Calculated properties

| crystal | space group | system | experimental value | theory | result |
|---|---|---|---|---|---|
| Y₂Si₂O₇ | P4₃2₁2 | - | Y2Si2O7 (C2/m): volume 12.92 Å³/atom (280 K, diffraction) | GGA-PBEsol | cell volume per atom 12.1 Å³ per atom |
| Cu3ZnF8 | Cm | Sb substituting for Cu (site 2 of 3), 1 in 9 | - | HSE | electronic density of states near the Fermi level (within about 0.4 eV) 0.030 states/eV per atom; spin polarization P close to the Fermi level -86.25 %; M_tot per cell 7 Bohr magnetons; largest atomic spin magnetic moment 0.853 Bohr magnetons |
| Ca₅Sn₂Sb | I4/mcm | neutral N at an interstitial site (Nᵢ), 32 atoms per supercell | - | HSE | electronic density of states near the Fermi level (within about 0.4 eV) 0.183 states/eV per atom |
| Hf₈Ni₃Ge | P422 | - | - | MACE-MPA-0 (machine-learned potential) | speed of sound (shear waves, polycrystal) 1.796 km/s; Debye temperature derived from elastic moduli 227.7 K |